Experimentally, unstrained C6Cl4O2 (P21/c) has a volume of 17.01 Å³/atom (100 K, diffraction). Calculations on C6Cl4O2 [P21/c, #14] (-1.5% biaxial strain in the (001) plane) with r²SCAN+rVV10 yield a volume per atom of 16 A^3/atom.
Calculations on CrPdNi2 [F222, #22] with MACE-MPA-0 (machine-learned potential) yield a G_VRH of 87.35 GPa, an E_VRH of 223.3 GPa, a maximum zone-centre vibrational frequency of the computational cell of 254.4 cm⁻¹, a ν_VRH of 0.278, a polycrystalline longitudinal sound velocity of 5.589 km s⁻¹ and a polycrystalline transverse sound velocity of 3.098 km s⁻¹.
With PBEsol, we obtain for SrB6 [Pm-3m] (on the lattice of CaB6) a bulk modulus of 172 GPa.
Calculations on SrNiGe3 [I4mm] with r²SCAN-L (remark: doubtful: it includes the strain energy of another functional's geometry) yield a formation energy of -0.4 eV per atom.
Calculations on TiPd2Ag4 [C2/m, #12] (+1% uniaxial strain along [010]) with PBEsol yield a volume per atom of 16 A^3/atom.
Calculations on VReFe4 [F-43m, #216] with r²SCAN yield a bulk modulus of 179 GPa.
Calculations on CaCu2Se2 [P-3m1] with PBEsol+D3(BJ) (remark: doubtful: it includes the strain energy of another functional's geometry) yield a formation energy of -0.8 eV per atom.
Calculations on Ta4VMn5 [P4/mmm] (+1% biaxial strain in the (001) plane) with PET-OMat-S (machine-learned potential) yield a volume per atom of 14 A^3/atom.
Calculations on Sc4RuCo [P4/mmm, #123] with SevenNet-0 (machine-learned potential) yield a G_VRH of 13.65 GPa, an E_VRH of 38.36 GPa, an elastic modulus C11 of 127.7 GPa, an elastic modulus C12 of 75.99 GPa, an elastic modulus C13 of 53.70 GPa and an elastic modulus C33 of 60.57 GPa.
With r²SCAN50, we obtain for Pb3SnSeTe2S [C2] (remark: doubtful: it includes the strain energy of another functional's geometry) a configurational energy relative to the ordered Pmm2 structure containing 46% unlike pairs of -18.88 meV atom⁻¹.
Calculations on Yb3Ag2HgGe3 [Amm2, #38] with HSE06 yield a theoretical electronic band gap of 0.0 eV.
Calculations on Ga5C3N [P63mc, #186] (on the lattice of Al5C3N) with r²SCAN yield a G_VRH of 118.0 GPa, an E_VRH of 300.9 GPa, an elastic modulus C11 of 394.9 GPa, an elastic modulus C12 of 166.0 GPa and an elastic modulus C13 of 112.1 GPa.
With BLYP, we obtain for LaNiO3 [R-3c] a DOS within ~0.2 eV of E_F of 0.356 states/eV per atom.
With PET-OMat-S+D3(BJ) (machine-learned potential), we obtain for KRb3Li4Te4 [P-1, #2] a bulk modulus of 21 GPa.
With r²SCAN, we obtain for MnCd2 [P4/mmm] (remark: not the ground state; without LO-TO splitting) a maximum zone-center phonon frequency (no LO-TO splitting) of 220 cm⁻¹.
With PBEsol, we obtain for D022 TiAl3 a volume per atom of 16 A^3/atom.